Computed values

carbon (Fd3̄m, No. 227), +5.4% [110]/[001] shear strain by DFT-PBEsol (remark: without LO-TO splitting) => maximum zone-center phonon frequency (no LO-TO splitting) 1379 1/cm; vs experiment: unstrained C (diamond, Fd-3m): highest zone-centre phonon 1332 cm⁻¹ (single crystal, Raman)
B2 NiMn, pressurized to 4 GPa by DFT-PBEsol => atomic volume 11.6 Å³/atom; vs experiment: NiMn (Pm-3m) at ambient pressure: volume 13.23 Å³/atom (diffraction)